Computed values

- W9Zr (space group P-6m2): PET-MAD-S 1.6 (machine-learned potential) mean atomic volume 16.8 Å^3/atom
- Ge2SbAsTe5 (space group P3m1): HSE06@PBE (remark: doubtful: the step to a band edge, which was taken from another method's bands, may not hold here) calculated bandgap energy 0.34 eV
- ScCd2 (space group P6/mmm), at 3 GPa: r2SCAN calculated bandgap energy 0.00 eV
- Fe2Co2N (space group P4/mmm), -2.4% biaxial strain in the (001) plane: PBE net spin moment 1.52 μB per atom
- SnMgO2 (space group P4mm): optB88-vdW (remark: doubtful: the cell is unstable against strain in DFT) C11 98.87 GPa, C12 78.21 GPa, C13 13.44 GPa, C33 22.13 GPa, C44 -0.15 GPa
- SnGeSi2O8 (space group P2/m): PBEsol mean atomic volume 9.4 Å^3/atom
- TiSi3O8 (space group C2/m), on the lattice of GeSi3O8: LDA hole effective mass (harmonic mean over directions) 1.399 m_e
- CdZnS2 (space group P63mc), +1% biaxial strain in the (10-10) plane: PBEsol lattice parameter c 13.19 angstrom, calculated density 4.536 g/cm3, ⟨d_NN⟩ 2.380 angstrom, distance from sulfur to the closest atom in its first coordination shell 2.325 angstrom, d_max from S to its first coordination shell 2.525 angstrom, out-of-plane strain ε_⊥ for the (10-10) orientation -1.026 %
- Hf3Nb2O10 (space group I4/mmm), -2.4% biaxial strain in the (001) plane: PBEsol mean in-plane stress (negative in compression) -15.61 GPa
- rock salt LiH, -3% uniaxial strain along [110]: MACE-MPA-0 (machine-learned potential) (remark: without LO-TO splitting) highest phonon wavenumber at q = 0 (without LO–TO splitting) 729 cm^-1; vs measured: unstrained LiH (Fm-3m): highest zone-centre phonon = 590.4 cm⁻¹ (zone-centre TO phonon)
- Pb2ScTaO6 (space group P4/mmm): r2SCAN calculated bandgap energy 2.45 eV
- Pd6AlBBi (space group P-6): PBEsol mean atomic volume 14.7 Å^3/atom